Simulation summary

SnSi5 (P3m1) / MS2 / mean atomic volume: 22.2 Å³ per atom
AlB3N3P (Imm2) / GFN1-xTB (tight binding) / mean atomic volume: 11.1 Å³ per atom
rhombohedral Ba2BiTaO6, biaxial ε_∥ = -0.8%, (0001) plane / DFT (PBEsol) / mean atomic volume: 15.4 Å³ per atom
rhombohedral GeSe (R3m), +1% biaxial strain in the (0001) plane / PET-MAD-S 1.6 (machine-learned potential) (remark: doubtful: it relaxed to a cell whose proportions differ from the given one's by over 8%) / mean atomic volume: 23.7 Å³ per atom; vs experimental value: unstrained GeSe (Pnma): volume = 22.57 Å³/atom (diffraction)
Sn3Pb3Si2 (P3m1) / DFT (PBE) / mean atomic volume: 34.6 Å³ per atom
ZrVSi2 (Immm) / PET-MAD-S 1.6 (machine-learned potential) / mean atomic volume: 15.7 Å³ per atom
Al1 Ga2 O6 Sc1 (R3), +1.2% axial strain in the [0001] direction / DFT (PBEsol) / mean atomic volume: 9.9 Å³ per atom
WC-type NbN, +1% axial strain in the [0001] direction / MACE-MPA-0 (machine-learned potential) / mean atomic volume: 11.0 Å³ per atom; vs experimental value: unstrained NbN (P-6m2): volume = 10.44 Å³/atom (diffraction)
B3 Cr2 W1 (Amm2) / DFT (PBEsol) / mean atomic volume: 8.9 Å³ per atom
L10 NiPt (P4/mmm) / SevenNet-0 (machine-learned potential) / mean atomic volume: 13.4 Å³ per atom
C2 Hf1 Mo1 (P4/mmm) / DFT (PBE) / mean atomic volume: 11.4 Å³ per atom
S2 Se1 Te3 Zn6 (P31m), biaxial ε_∥ = +0.8%, (0001) plane / Stillinger-Weber (force field) / mean atomic volume: 24.9 Å³ per atom
K4 P2 Zn1 (C2221) / PET-OMat-S (machine-learned potential) / mean atomic volume: 32.3 Å³ per atom; vs experimental value: K4 P2 Zn1 (R-3m): volume = 34.53 Å³/atom (diffraction)
Hf1 N5 Ti1 Zr3 (Cm), -2.4% axial strain in the [001] direction / DFT (PBEsol) / mean atomic volume: 11.1 Å³ per atom
Co2 Cu2 Ni1 (P3m1), +0.75% axial strain in the [0001] direction / PET-OMat-S (machine-learned potential) / mean atomic volume: 11.2 Å³ per atom
Ni2 Pd1 Pt1 Si4 (Pm), biaxial ε_∥ = +2.4%, (100) plane / PET-OMat-S (machine-learned potential) / mean atomic volume: 14.0 Å³ per atom
Te1 Zn1 (P63mc), -1% axial strain in the [0001] direction / PET-MAD-S 1.6 (machine-learned potential) / mean atomic volume: 28.4 Å³ per atom; vs experimental value: unstrained Te1 Zn1 (F-43m): volume = 28.22 Å³/atom (diffraction)
Ga2 In1 O6 Sc1 (R3), biaxial ε_∥ = -1%, (0001) plane / DFT (PBEsol) / mean atomic volume: 10.8 Å³ per atom
O4 Ti1 W1 (Cmmm), +1.6% axial strain in the [010] direction / DFT (PBE) / mean atomic volume: 11.1 Å³ per atom
Pb4 S3 Sn1 Te2 (I4mm), biaxial ε_∥ = +3%, (001) plane / DFT-LDA / mean atomic volume: 29.4 Å³ per atom
rutile GeO2 / DFT (PBEsol) / mean atomic volume: 9.4 Å³ per atom; vs experimental value: volume = 9.21 Å³/atom (diffraction)
As2 Ge1 Zn1 (R3m) / DFT-LDA / mean atomic volume: 21.9 Å³ per atom; vs experimental value: As2 Ge1 Zn1 (I-42d): volume = 22.40 Å³/atom (diffraction)
Ga2 Se1 Te1 (R3m), biaxial ε_∥ = -2%, (0001) plane / PBE+D3(BJ) / mean atomic volume: 26.5 Å³ per atom
In4 S2 Se1 Te1 (P3m1) / PBE+D3 / mean atomic volume: 29.8 Å³ per atom